Q: What does PBEsol give for YPd<sub>2</sub>Sn (No. 225) (pressure: 2.5 GPa)?
A: The computed band gap is 0.00 eV.
In experiments on YPd2Sn (D0_3 (BiF3 type), Fm-3m) at ambient pressure, the band gap is 0 eV (a metal, no gap).

Task: estimate the HSE06 result for CdSiN<sub>2</sub> (No. 122) (pressure: 2 GPa).
Answer: computed band gap 3.14 eV

Task: estimate the r2SCANh result for Ba2Er2O5 (C2/m) (+2.25% biaxial strain in the (010) plane, other dimensions held).
Answer: computed band gap 4.34 eV

Q: What does r2SCAN give for Ta2NbAsB2 (Amm2) (on the lattice of Ta2NbAsP2)?
A: The computed band gap is 0.00 eV.

Q: What does RS-DDH give for BaSWO6 (P3)?
A: The computed band gap is 5.77 eV.

Task: estimate the HSE06+D3(BJ) result for Lu2BrClI4 (Pm).
Answer: computed band gap 3.35 eV

Task: estimate the r2SCAN result for TiRhAu (No. 15).
Answer: computed band gap 0.00 eV

Task: estimate the revTPSS result for NbRhNi (I4mm).
Answer: computed band gap 0.00 eV

Task: estimate the PBEsol+SOC result for ordered Ti<sub>0.2</sub>Hf<sub>0.8</sub> (No. 166) (remark: doubtful).
Answer: computed band gap 0.00 eV

Q: What does HSE06 give for BaIr2Co (R3m)?
A: The computed band gap is 0.00 eV.

Q: What does HSE06 give for Ba<sub>2</sub>AlNbO<sub>6</sub> (No. 225) (+1% axial strain in the [111] direction)?
A: The computed band gap is 4.42 eV.

Task: estimate the HSE06 result for MgZrNi<sub>2</sub> (No. 38).
Answer: computed band gap 0.00 eV

Task: estimate the rVV10 result for CIN (No. 160) (pressure: 2 GPa).
Answer: computed band gap 3.77 eV

Q: What does HSE06 give for LaCoSi<sub>2</sub> (No. 63)?
A: The computed band gap is 0.00 eV.

Q: What does LDA give for 4H-ZnS (+2% axial strain along [11-20] at fixed cross-section)?
A: The computed band gap is 1.82 eV.
In the lab, unstrained ZnS (4H, P63mc) shows a band gap of 3.85 eV.

Task: estimate the HSE06 result for YNi<sub>2</sub>Al<sub>3</sub> (No. 191).
Answer: computed band gap 0.00 eV

Q: What does PBEsol give for In<sub>2</sub>GaAlSb<sub>4</sub> (No. 121) (remark: doubtful: the gap is so narrow that the bands may be crossed or inverted)?
A: The computed band gap is 0.08 eV.

Q: What does HSE06 give for PbClBr (No. 156)?
A: The computed band gap is 3.47 eV.

Task: estimate the B3LYP result for kesterite Cu2ZnSnSe4 (I-4) (+1% biaxial strain in the (100) plane).
Answer: computed band gap 1.00 eV
As measured, unstrained Cu2ZnSnSe4 (I-4) has a band gap of 1.0 eV.

Q: What does HSE06 give for NaLi3B2F10 (C2/m) (-0.5% biaxial strain in the (001) plane)?
A: The computed band gap is 9.62 eV.

Q: What does GW (G0W0@HSE06) give for ZnWO<sub>4</sub> (No. 13)?
A: The computed band gap is 4.93 eV.

Q: What does HSE06 give for WVTiC<sub>3</sub> (No. 174)?
A: The computed band gap is 0.00 eV.

Q: What does r2SCAN give for K2Na2SiCN4 (Cm)?
A: The computed band gap is 1.41 eV.

Q: What does evGW0@r2SCAN give for BaBiO<sub>2</sub>I (No. 107)?
A: The computed band gap is 2.95 eV.

Task: estimate the LDA result for Ca6GeO8 (Fm-3m).
Answer: computed band gap 2.56 eV

Task: estimate the HSE06+D3(BJ) result for Hf2ZrTe5Se (Cm).
Answer: computed band gap 0.00 eV

Q: What does HSE06 give for BaAgGa<sub>3</sub> (No. 107) (+2.4% biaxial strain parallel to (001))?
A: The computed band gap is 0.00 eV.

Task: estimate the TASK result for InNbO<sub>4</sub> (No. 119).
Answer: computed band gap 2.81 eV

Task: estimate the HSE06 result for Ca<sub>6</sub>SnO<sub>8</sub> (No. 225) (in the Cd<sub>6</sub>SnO<sub>8</sub> lattice).
Answer: computed band gap 5.13 eV

Q: What does LDA give for SbScSeSTe (No. 8)?
A: The computed band gap is 0.54 eV.

Q: What does HSE12s give for ordered HfS<sub>1.5</sub>Te<sub>0.5</sub> (No. 156)?
A: The computed band gap is 0.00 eV.

Q: What does GW (G0W0@HSE06) give for HfVF<sub>6</sub> (No. 225)?
A: The computed band gap is 5.32 eV.